Calculated properties

formula & symmetry & system & functional & computed lowest direct bandgap [eV] & expt. \\
\hline
Nowotny–Juza ZnLiAs & - & (1 1 0)-oriented surface, 8.3-Å-thick slab & HISS+SOC & 1.972 & bulk ZnLiAs (F-43m): band gap 1.51 eV (300 K, optical absorption edge) \\
tetragonal AuAgCs2Cl2Br4 & #139 & (1 0 0)-oriented surface, 7.5-Å-thick slab & HSEsol & 2.417 & - \\
Al2Si2O7 & - & (010)-oriented slab, ~12 Å thick, indexed on the ordered crystal's axes, outermost Al replaced by In & HSE06 & 4.346 & - \\
orthorhombic BiCuSF2 & #63 & (1 0 0)-oriented surface, 5.8-Å-thick slab & HSE06 & 3.410 & - \\
rhombohedral magnesium gallium telluride (MgGa2Te4) & #166 & 2D slab, 2-layer-thick film & HISS & 1.105 & - \\
CdHg4Te5 & Imm2 & (100) surface, 9.2 Å film & PBEsol & 0.747 & bulk Hg0.8Cd0.2Te (alloy, F-43m): band gap 0.16 eV (298 K, optical absorption) \\
SrGa2Si2 & P-3m1 & (11-20) surface, 4.2 Å film & HSE06 & 1.153 & - \\
rhombohedral ordered Cd0.2Hg0.4Zn0.4Te & #160 & (0 1 0)-oriented surface, 6.7-Å-thick slab & HSE06 & 1.918 & - \\